First-principles data

formula & symmetry & system & method & remark & result & measured \\
\hline
C$_{2}$F$_{6}$Se & P2$_{1}$/m, no. 11 & - & HSE06+D3 & doubtful: two programs disagree under rev-vdW-DF2 & unit-cell edge length a 5.859 Å; unit-cell edge length b 7.829 Å; c 5.966 Å & - \\
MnOsSi$_{2}$ & P2$_{1}$, no. 4 & under 12 GPa & PBEsol & - & maximum first-shell bond length around osmium 2.820 Å; volumetric change -4.368 % & - \\
Ta2OsIr2NiZn2 & C222 & at 10 GPa & PBEsol & - & cell volume per atom 13.8 A^3/atom & - \\
Na$_{3}$VTe$_{4}$ & R3m, no. 160 & under 1.5 GPa & sX-LDA & - & cell volume per atom 27.1 A^3/atom & - \\
TiCoGe & P$\bar{6}$2m, no. 189 & under 2.5 GPa & PBEsol+DMFT & - & maximum long-time d-shell magnetic moment in the paramagnetic phase 0.277 Bohr magnetons; largest instantaneous d-shell magnetic moment 1.615 Bohr magnetons; quasiparticle mass enhancement 1/Z 1.401 & - \\
rock-salt YN & Fm-3m & +1.6% biaxial strain in the (110) plane, other dimensions held & PBEsol & doubtful: the gap is so narrow that the bands may be crossed or inverted & theoretical lowest direct bandgap 0.486 eV & unstrained YN (Fm-3m): smallest direct gap 1.45 eV (powder, optical absorption edge) \\
FeSeO & P2$_{1}$/c, no. 14 & - & v2-sregTM & - & theoretical lowest direct bandgap 1.164 eV & - \\
YCo$_{2}$NiGa$_{4}$ & R$\bar{3}$m, no. 166 & uniaxially strained by -1% along [0001] & HISS & - & theoretical E$_{gap}$ 0.00 eV & - \\
PdPt & Cmmm & - & PBEsol & - & cell volume per atom 14.9 A^3/atom & - \\
InAsF$_{6}$ & R$\bar{3}$, no. 148 & - & HSE06 & - & theoretical E$_{gap}$ 5.04 eV & - \\
CoGaAl$_{2}$ & Cmcm, no. 63 & - & r²SCAN & - & maximum first-shell bond length around aluminum 2.421 Å & - \\
ordered InAs$_{0.25}$Sb$_{0.75}$ & I$\bar{4}$2m, no. 121 & - & HSE06 & - & theoretical E$_{gap}$ 0.26 eV & - \\
HgMg4S2Te3 & R3m & - & PBEsol & - & hole effective mass (harmonic mean over directions) 0.193 m_e & - \\
Rh$_{2}$MnGa & Fm$\bar{3}$m, no. 225 & in the Co$_{2}$MnGa lattice & PBEsol & - & average nearest-neighbor distance ⟨d$_{NN}$⟩ 2.449 Å; mean Rh-site bond distance (CN = 8) 2.449 Å & - \\
IrWO4 & I41md & - & PBEsol & - & cell volume per atom 11.0 A^3/atom & - \\
Cd$_{3}$Pb$_{5}$O$_{8}$ & Cm, no. 8 & in the Sr$_{3}$Pb$_{5}$O$_{8}$ lattice & HSE06 & - & theoretical E$_{gap}$ 2.32 eV & - \\